DFT results

AgCd2InSe4 (I-42m)
functional: r2SCAN+rVV10
ρ: 5.66 g/cm3
decomposition energy (negative if stable): 1 meV/atom
cohesive energy per atom: 3.02 eV/atom

Hf2CuGe2 (C2/m), (001) surface
functional: DFT-r2SCAN
surface energy: 1.5 J m-2

Fe4Mg3O24V6 (P-1)
functional: r2SCANh
maximum local magnetic moment: 3.95 μ_B
saturation magnetisation μ_0M_s: 0.00 T
energy by which FM order is favored over the best competing order: -12 meV per magnetic atom

Sr2Y3Te6 (C2/m), (110) surface
functional: r2SCAN+rVV10
vacuum work function: 2.9 eV

Pt2S3 (R-3m)
functional: the Boltzmann equation for a metal (on r2SCAN's electron-phonon coupling, with PBEsol's spin-orbit correction)
300 K resistivity of 8-nm-wide square nanowires from r2SCAN, corrected for spin-orbit interaction where applicable: 62.1 micro-ohm cm
Drude momentum relaxation time of electrons at 300 K in r2SCAN, with any spin-orbit coupling correction included: 10.9 fs
maximum-to-minimum directional resistivity ratio: 188.20
electron-phonon resistivity at 300 K along the direction of highest conductivity: 46.76 micro-ohm cm

MnV2O5 (Cmcm), temperature: 300
functional: Boltzmann equation in r2SCAN
remark: without scattering by spins
mean κ_lat at T = 300 K obtained by solving the phonon Boltzmann equation with r2SCAN force constants: 3.89 W m⁻¹ K⁻¹
lattice contribution to the thermal conductivity along the least conducting axis at 300 K, calculated by solving the BTE with the r²SCAN functional: 2.88 W m⁻¹ K⁻¹
lattice thermal conductivity anisotropy ratio κ_max/κ_min at 300 K (BTE, r2SCAN): 1.69

V3MoO6 (R3)
functional: r2SCAN+U, for one domain at 0 K
magnitude of d33 along [001]: 1.2 pC/N

wurtzite-derived Mg2N3P
functional: an optimally tuned hybrid (PBE-based)
offset of the lowest direct gap above the band gap, calculated with the optimally tuned hybrid: 0.73 eV
tuned SR EXX fraction: 28.9 %
spread of the Wannier function used for tuning: 1.32 Å²

Be4CdTe5 (I-4m2)
functional: Boltzmann equation in r2SCAN+rVV10
fraction of the phonon thermal conductivity carried by interband tunneling at 300 K (r2SCAN BTE): 0.76 %
lattice thermal conductivity anisotropy ratio κ_max/κ_min at 300 K (BTE, r2SCAN): 2.66
lattice contribution to the thermal conductivity along the least conducting axis at 300 K, calculated by solving the BTE with the r²SCAN functional: 5.11 W m⁻¹ K⁻¹
mean relative phonon linewidth at 300 K (BTE, r2SCAN): 0.65 %
mean κ_lat at T = 300 K obtained by solving the phonon Boltzmann equation with r2SCAN force constants: 10.78 W m⁻¹ K⁻¹

TaNb2VTe8 (P-1)
functional: DFT-r2SCAN
smallest principal plasma frequency: 0.94 eV
intraband plasma frequency maximised over crystal directions: 1.52 eV
a-axis plasma energy ħω_p: 1.02 eV
b-axis plasma frequency: 1.50 eV
plasma energy along the c direction: 1.07 eV
√⟨v_F²⟩: 2.19 10⁵ m/s

S4SiZn2 (I-4), temperature: 600, bands: hse06, carriers: holes, doping: 19
functional: phonons at Γ and the response to a field (r2SCAN)
static dielectric constant εs (AMSET input): 8.3
effective polar-optical-phonon (POP) energy: 38 meV

BCaCo (P4/nmm)
functional: r2SCAN+rVV10
modulus of elasticity in shear: 45 GPa
Young's modulus: 109 GPa

Ba4Hf3O10 (I4/mmm)
functional: Boltzmann equation in r2SCAN
fraction of the phonon thermal conductivity carried by interband tunneling at 300 K (r2SCAN BTE): 10.92 %
κL,max/κL,min (r2SCAN, 300 K): 1.89
smallest principal value of the lattice thermal conductivity tensor at 300 K calculated with the r²SCAN functional: 2.83 W m⁻¹ K⁻¹
mean relative phonon linewidth at 300 K (r2SCAN): 2.6 %
mean κ_lat at T = 300 K obtained by solving the phonon Boltzmann equation with r2SCAN force constants: 4.51 W m⁻¹ K⁻¹

CdCu2S4Si (I-42m)
functional: r2SCANh
cell volume per atom: 19 Å³/atom
measured: CdCu2S4Si (Pmn21): volume 19.24 Å³/atom (diffraction)

pre-perovskite PbTiO3 (I4/m)
functional: r2SCAN+rVV10
modulus of elasticity in shear: 46 GPa
Young's modulus: 114 GPa
measured: PbTiO3 (P4mm): Young's modulus 81 GPa (298 K)

Ca2MoO5 (C2)
functional: r2SCANh
electronic dielectric constant: 3.40
lowest optical phonon frequency at Γ: 166 cm⁻¹
highest phonon frequency at Γ with the non-analytical term correction: 890 cm⁻¹